HSE06 run on CuSrTeO6 (P-31m, No. 162) finished: total magnetic moment per atom = 0.06 μB per atom
PBEsol+D3(BJ) run on wurtzite ZnS (P63mc), started as wurtzite finished: cell volume per atom = 18.7 Å^3/atom; vs experimental value: volume = 19.81 Å³/atom (diffraction)
HSE06 run on InC4O2F2 (P-1, No. 2) finished: calculated VBM–CBM gap = 1.91 eV
r2SCAN run on NiCeAs2 (P4/nmm, No. 129) finished: calculated VBM–CBM gap = 0.00 eV
HSE06+D3 run on C12H8O2S (C2/c) finished: shortest O nearest-neighbour distance = 1.434 Å, d_max from O to its first coordination shell = 1.434 Å
r²SCAN+D3(BJ) run on ReTa3S6Se2 (Imm2, No. 44) finished: near-Fermi-level density of states (DOS, window half-width ≈ 0.4 eV) = 0.337 states/eV per atom
r2SCAN run on AgNb4 (I4/m, No. 87), on the lattice of Mo4Ag finished: mean nearest-neighbor separation = 2.729 Å, avg. NN distance at the Nb site (14 neighbors) = 2.928 Å
vdW-DF run on ordered Hf0.25Zr0.75P (P3m1, No. 156) (remark: doubtful: it includes the strain energy of another functional's geometry) finished: formation energy per atom = -1.37 eV per atom
LDA run on In5AuSc (P4/mmm, No. 123), -2% uniaxial strain along [001] finished: near-Fermi-level density of states (DOS, window half-width ≈ 0.2 eV) = 0.456 states/eV per atom
PBEsol run on A-La2O3, +1.2% shear strain between [0001] and [1-100] (remark: doubtful) finished: m_e* = 1.28 mₑ
PBEsol run on L12 Fe3Pt (Pm-3m), +0.5% biaxial strain in the (111) plane finished: total magnetic moment per atom = 2.10 μB per atom; vs experimental value: unstrained Fe0.75Pt0.25 (Pm-3m): saturation moment per atom = 2.15 μB
PBEsol run on LiScPdNi (F-43m) finished: near-Fermi-level density of states (DOS, window half-width ≈ 0.2 eV) = 0.522 states/eV per atom, mean magnitude of the group velocity on the Fermi surface = 4.729 10⁵ m/s, elastic constant C11 = 86.96 GPa, elastic constant C12 = 107.9 GPa, elastic constant C44 = 42.97 GPa
r²SCAN+D3(BJ) run on hexagonal GaTe (P63/mmc), at 8 GPa finished: near-Fermi-level density of states (DOS, window half-width ≈ 0.2 eV) = 0.018 states/eV per atom
r²SCAN+rVV10+SOC run on Zn4Ag4ScYSr2 (C2/m, No. 12) finished: near-Fermi-level density of states (DOS, window half-width ≈ 0.4 eV) = 0.710 states/eV per atom
PET-MAD-S 1.6 (machine-learned potential) run on BiLiSr (P-6m2, No. 187) finished: cell volume per atom = 30.3 Å^3/atom
r2SCAN run on monoclinic BiBaO3 (C2/m, No. 12) finished: cell volume per atom = 16.6 Å^3/atom; vs experimental value: volume = 16.42 Å³/atom (diffraction)
r2SCAN run on InNa5F8 (R-3m, No. 166) finished: formation energy per atom = -2.94 eV per atom
r2SCAN run on Fe2Si (P4/mmm, No. 123), spins alternating (110) planes finished: total magnetic moment per atom = 0.00 μB per atom
MACE-MPA-0 (machine-learned potential) run on Al4PtCo2Ir (R-3m, No. 166) finished: Voigt–Reuss–Hill shear modulus = 69.03 GPa, E_Hill = 185.2 GPa, elastic constant C11 = 315.3 GPa, elastic constant C12 = 146.1 GPa, elastic constant C13 = 121.1 GPa, elastic constant C33 = 340.7 GPa
r2SCAN run on Ba2Ga3Al4Ge (P-4m2), +1.5% biaxial strain in the (001) plane finished: lattice parameter a = 4.666 Å, unit cell dimension c = 10.66 Å, crystallographic density D_x = 4.751 g/cc, mean nearest-neighbor separation = 2.835 Å, shortest Ga nearest-neighbour distance = 2.635 Å, d_max from Ga to its first coordination shell = 2.714 Å
PBEsol+SOC run on Fe3DyB2 (P6/mmm, No. 191) finished: total magnetic moment per atom = 1.19 μB per atom
r2SCAN run on SnAgFrCl2F4 (C2, No. 5), +0.8% biaxial strain in the (001) plane finished: cell volume per atom = 25.9 Å^3/atom
rSCAN run on Pb2ScKO6 (P4/mmm, No. 123), at 6 GPa finished: near-Fermi-level density of states (DOS, window half-width ≈ 0.2 eV) = 0.105 states/eV per atom
PBEsol run on Al4PtCo2 (R-3m, No. 166) finished: formation energy per atom = -0.65 eV per atom